Simulation summary

Calculations on rock-salt magnesium selenide (Fm$\bar{3}$m) with PET-MAD-S 1.6 (machine-learned potential) yield a formation energy of -1.47 eV per atom. Experimentally, it has a formation enthalpy of -293 kJ/mol (powder, tabulated experimental enthalpy).
Calculations on BiSbTe (P3m1) with PET-MAD-S 1.6 (machine-learned potential) yield a formation energy of -0.11 eV per atom.